DFT (LDA) predicts that V substituting for W in BaWO4 in C2/c (1 in 4) has a calculated widest gap in the density of states around E_F of 3.778 eV and a calculated electronic gap between occupied and empty levels of 0.000 eV.
DFT-HSE06 predicts that the neutral Cd vacancy (VCd) in CdBeSe2 in I-42d, no. 122 (supercell size: 32 atoms) has a calculated widest gap in the density of states around E_F of 1.513 eV, a calculated electronic gap between occupied and empty levels of 0.613 eV, a cell spin magnetic moment of 2 μ_B and a largest on-site spin moment of 0.308 μ_B.
DFT-HSE06 gives Sb at the Sn position (SbSn) in ordered Sn0.25Ge0.25Si0.5O2 in P2/m, no. 10 (1-in-4 replacement) a calculated widest gap in the density of states around E_F of 3.416 eV and a calculated electronic gap between occupied and empty levels of 0.000 eV.
HSE06+D3(BJ) predicts that Se at the Te position (SeTe) in ordered W0.75Mo0.25S1.75Te0.25 in P3m1, no. 156 (1-in-4 replacement) has a calculated widest gap in the density of states around E_F of 0.884 eV and a calculated electronic gap between occupied and empty levels of 0.884 eV.
DFT-HSE06 gives Cd substituting for Au in Na3AuO2 in P42/mnm (1 in 8) a calculated widest gap in the density of states around E_F of 1.600 eV, a calculated electronic gap between occupied and empty levels of 1.075 eV, a cell spin magnetic moment of 1 μ_B and a largest on-site spin moment of 0.138 μ_B.
DFT-r2SCAN predicts that a neutral Ga-on-Cd antisite defect (GaCd) (site 1 of 3) in Ga2Cd3GeO8 in Cm, no. 8 (supercell size: 28 atoms) has a calculated widest gap in the density of states around E_F of 1.053 eV and a calculated electronic gap between occupied and empty levels of 0.000 eV.
r2SCAN-L gives a neutral Tl-on-Fr antisite in Fr2NaTlCl6 in Fm-3m (40-atom cell) a calculated widest gap in the density of states around E_F of 2.383 eV and a calculated electronic gap between occupied and empty levels of 2.066 eV.
DFT-HSE06 gives Sb substituting for Al in MgAl2O4 in I41/amd (1 in 8) a calculated widest gap in the density of states around E_F of 3.020 eV and a calculated electronic gap between occupied and empty levels of 3.020 eV.
DFT-r2SCAN gives a neutral Te-on-Cd antisite (next to 1 Se and 3 Te) in Mg2Cd2Se3Te in R3m (32-atom cell) a calculated widest gap in the density of states around E_F of 0.848 eV and a calculated electronic gap between occupied and empty levels of 0.848 eV.
DFT-HSE06 predicts that Sn at the P position (SnP) in Au2BaP4 in Fddd, no. 70 (1-in-16 replacement) has a calculated widest gap in the density of states around E_F of 0.247 eV and a calculated electronic gap between occupied and empty levels of 0.000 eV.
DFT-HSE06 gives La at the Y position (LaY) in InY3O6 in R-3, no. 148 (1-in-12 replacement) a calculated widest gap in the density of states around E_F of 5.158 eV and a calculated electronic gap between occupied and empty levels of 5.158 eV. As measured, Y1.5In0.5O3 (alloy, Ia-3) has a band gap of 4.7 eV (film, UV-vis transmission).
HSE03 gives Ni at the Cu position (NiCu) in CuScCaSe3 in Cmcm, no. 63 (1-in-6 replacement) (remark: doubtful: the cell isn't fully relaxed) a calculated widest gap in the density of states around E_F of 1.253 eV, a calculated electronic gap between occupied and empty levels of 1.253 eV, a cell spin magnetic moment of 1 μ_B and a largest on-site spin moment of 0.936 μ_B.
DFT-HSE06 gives Te at the Sb position (TeSb) in AgK2Fr3Sb2 in R-3m, no. 166 (1-in-8 replacement) a calculated widest gap in the density of states around E_F of 1.012 eV and a calculated electronic gap between occupied and empty levels of 0.000 eV.
DFT-HSE06 gives the neutral O vacancy (VO) (site 1 of 2) in Cu2Sc2Ba3O5S2 in I4/mmm, no. 139 (supercell size: 28 atoms) a calculated widest gap in the density of states around E_F of 1.092 eV and a calculated electronic gap between occupied and empty levels of 1.092 eV. Experiment gives undoped Cu2Sc2Ba3O5S2 (I4/mmm) a band gap of 3.27 eV (powder, diffuse reflectance).
DFT-HSE06 gives ordered In0.125Ga0.75Al0.125N in P3m1, no. 156 a calculated widest gap in the density of states around E_F of 2.091 eV and a calculated electronic gap between occupied and empty levels of 2.091 eV.
DFT-HSE06 predicts that the neutral S vacancy (VS) (site 1 of 6) in Hg3Cd4S6Se in R3m, no. 160 (supercell size: 42 atoms) has a calculated widest gap in the density of states around E_F of 0.769 eV and a calculated electronic gap between occupied and empty levels of 0.769 eV.
revPBE0 gives H at the O position (HO) (site 1 of 5) in ScBaNaSi2O7 in P21/m, no. 11 (1-in-14 replacement) a calculated widest gap in the density of states around E_F of 3.206 eV, a calculated electronic gap between occupied and empty levels of 3.177 eV, a cell spin magnetic moment of 1 μ_B and a largest on-site spin moment of 0.104 μ_B.
DSH predicts that the neutral O interstitial (O_i) in HfRaS3 in Amm2, no. 38 (supercell size: 30 atoms) has a calculated widest gap in the density of states around E_F of 1.767 eV and a calculated electronic gap between occupied and empty levels of 1.767 eV.
DSH predicts that Bi substituting for Sb (next to 6 Se) in Sb2Se2Te in R3m (1 in 14) has a calculated widest gap in the density of states around E_F of 0.593 eV and a calculated electronic gap between occupied and empty levels of 0.593 eV.
DD-RSH-CAM predicts that β-silver gallate has a calculated widest gap in the density of states around E_F of 3.031 eV and a calculated electronic gap between occupied and empty levels of 3.031 eV. Measurements on it find a band gap of 2.2 eV (powder).
DFT-HSE06 gives ordered Na2CaGeI0.5Cl5.5 in P1, no. 1 (dopants on mutually distant sites) a calculated widest gap in the density of states around E_F of 4.324 eV, a calculated electronic gap between occupied and empty levels of 4.324 eV and a defect–defect interaction energy (negative if attractive) of 0.134 eV.
DFT-HSE06 gives Cl at the O position (ClO) (site 2 of 2) in YK3B2O6 in Pnnm, no. 58 (1-in-24 replacement) a calculated widest gap in the density of states around E_F of 4.201 eV, a cell spin magnetic moment of 1 μ_B and a largest on-site spin moment of 0.011 μ_B.
HSE06+D3(BJ) predicts that Cl at the S position (ClS) (next to 2 Pd and 1 Pt) in PdPtS4 in C2/m, no. 12 (1-in-24 replacement) has a calculated widest gap in the density of states around E_F of 0.504 eV, a calculated electronic gap between occupied and empty levels of 0.323 eV, a cell spin magnetic moment of 1 μ_B and a largest on-site spin moment of 0.241 μ_B.
DFT-r2SCAN predicts that Y at the Sr position (YSr) in InSr2SbO6 in P21/c, no. 14 (Y doping level: 12.5%) has a calculated widest gap in the density of states around E_F of 2.542 eV and a calculated electronic gap between occupied and empty levels of 0.000 eV. Experimentally, InSr2SbO6 (P21/c) has an optical gap of 4.0 eV (roughly, leaving aside a weak absorption at lower energies, at room temperature, by diffuse reflectance, on a powder).